formula  symmetry  case  theory  remark  result  observed
CuBeGaSe3  C2221  temperature: 600, bands: hse06, carriers: electrons, doping: 19  perturbation theory (r2SCAN)  -  ion-clamped dielectric constant passed to AMSET 7.6  -
Ba3 O12 Sr1 W2 Zn2  R3m, rhombohedral  -  HSE06  -  total magnetic moment per atom 0.00 μB/atom  -
Rh5 Ta1 Ti6  P4/mmm, tetragonal  -  r2SCAN  -  total magnetic moment per atom 0.00 μB/atom  -
Cs2SiS3  C2/m  -  r2SCAN  -  D_calc 3.20 g/cm³; ΔE vs. competing phases -45 meV/atom; atomisation energy per atom 3.82 eV/atom  -
Pr4CoNi  Pmc21  -  r2SCAN, Reuss's bound at 300 K  -  bulk modulus (Reuss bound) at 300 K calculated with r²SCAN 44.2 GPa  -
N1 Ta3(11-20) slab  P6_322, hexagonal  -  r2SCAN  -  surface energy γ 2.85 J m⁻²  -
Ta1 W1  Cmmm, orthorhombic  -  r2SCAN  -  G-modulus 77 GPa; Young's modulus 209 GPa  -
Ag4 Hg1 I6  Cc, monoclinic  -  Boltzmann equation in r2SCAN  -  average frequency-normalised phonon linewidth at 300 K (Boltzmann transport, r2SCAN) 26.32 %  -
B3 Cr2  Cmcm, orthorhombic  -  r2SCAN  -  D_calc 5.69 g/cm³; ΔE vs. competing phases 12 meV/atom; atomisation energy per atom 5.48 eV/atom; DOS at the Fermi level 0.44 per eV per atom  density = 5.6 g/cm³ (orthorhombic)
V3GeC  Cmcm  -  r2SCAN  -  phonon-limited resistivity at 300 K along the most conductive direction (r2SCAN, with any spin-orbit correction) 31.17 μΩ cm  -
Cl3 Cs1  Pnma, orthorhombic  -  G₀W₀@r2SCAN  -  electron energy at the onset of rapid impact ionization from G0W0 11.8 eV; theoretical Eg (G0W0, as used in the ionization rates) 6.05 eV; onset of fast hole impact ionization (II) in one-shot GW 12.5 eV; G_0W_0 lifetime τe at E − E_CBM = 15 eV 2.79 fs  -
S2 Sc1 Tl1  P6_3/mmc, hexagonal  -  r2SCAN+rVV10  -  mean free path above which phonons carry half of the heat at 300 K (Boltzmann transport, r²SCAN) 6.5 nm; mean κ_lat at 300 K with no phonon–isotope scattering (r2SCAN phonon BTE) 3.03 W/m·K; fractional four-phonon contribution to the inverse lifetime of heat-carrying phonons at 300 K from Boltzmann transport theory at the r2SCAN level 24.2 %  -
Au15 Sn2 Sr2  R-3m, rhombohedral  -  r2SCAN  -  D_calc 14.29 g/cm³; ΔE vs. competing phases 25 meV/atom; atomisation energy per atom 3.51 eV/atom; DOS at the Fermi level 0.29 per eV per atom  -
HoFe2Al  R-3m  -  r2SCAN  4f moments left out  maximum magnetic moment on an individual atom 2.44 μB; spontaneous magnetization 0.00 T; abs((N_↑ − N_↓)/(N_↑ + N_↓)) at EF 0.00 %; min(E_non-FM) − EFM -32 meV per magnetic atom  -
Ge1 O6 Ti2  P-31m, trigonal  -  HSE06 with independent particles  -  Abbe value based on the HSE06 electronic structure 19.9; independent-particle optical dielectric constant from the HSE06 band structure 5.12; absorption coefficient α at λ = 193 nm from the HSE06 band structure 66.37 per μm  -
La2Pd2O7  Fd-3m  -  HSE06  -  theoretical bandgap energy 2.06 eV  -
calciotantite (CaTa4O11)  -  -  r2SCAN+rVV10  -  V/N 12.8 Å3/atom  volume = 12.84 Å³/atom (diffraction)
Ge3 Ti3 V2  P6_3/mcm, hexagonal  -  r2SCAN  -  total magnetic moment per atom 0.00 μB/atom  -
Ca4 O9 V2  P-3c1, trigonal  -  r2SCAN, harmonic  -  minimum optical phonon frequency at q = 0 (r2SCAN, imaginary given as negative) 20 1/cm; r2SCAN wavenumber of the highest optical mode at Γ excluding the non-analytical term 763 1/cm; min. cell-doubling phonon freq. (r2SCAN, imaginary as negative) -32 1/cm; largest-magnitude imaginary frequency in the r2SCAN phonon spectrum (shown as negative, 0 if none) -32 1/cm; maximum phonon wavenumber at the r2SCAN level 775 1/cm  -
orthorhombic ZnGeN2  Pna21  -  Boltzmann equation in the hybrid HSE06  -  wave-like tunneling fraction of κL at 300 K from the Boltzmann transport equation with HSE06 0.34 %; anisotropy factor κ_lat(max)/κ_lat(min) at T = 300 K from the BTE with the HSE06 hybrid functional 1.08; lattice thermal conductivity along the least conductive direction at 300 K (BTE, HSE06) 61.46 W/m·K; mean relative phonon linewidth at 300 K (HSE06) 0.7 %; average lattice thermal conductivity at 300 K from the Boltzmann transport equation (HSE06) 63.77 W/m·K  -
In2 O5 Sr2  Pbcm, orthorhombic  -  r2SCAN  -  D_calc 5.76 g/cm³; ΔE vs. competing phases 102 meV/atom; atomisation energy per atom 4.81 eV/atom  -
O6 Sn2 Zr1  P-31m, trigonal  -  HSE06  -  theoretical Eg (direct) 5.06 eV  -
As3 Cd2 P1 Si2  C2, monoclinic  -  r2SCAN  -  phononic thermal conductivity κph parallel to the crystallographic a axis at 300 K from the BTE at the r2SCAN level 7.75 W/m·K; lattice thermal conductivity along the b axis at 300 K (BTE, r2SCAN) 8.38 W/m·K; c-axis lattice thermal conductivity at 300 K from the Boltzmann transport equation with r2SCAN 9.06 W/m·K; mean free path above which phonons carry half of the heat at 300 K (Boltzmann transport, r²SCAN) 301.8 nm; mean κ_lat at 300 K with no phonon–isotope scattering (r2SCAN phonon BTE) 8.57 W/m·K; fractional four-phonon contribution to the inverse lifetime of heat-carrying phonons at 300 K from Boltzmann transport theory at the r2SCAN level 13.6 %  -
Ag1 N1 O1 Sn1  Pmc2_1, orthorhombic  -  HSE06  -  V/N 18.6 Å3/atom  -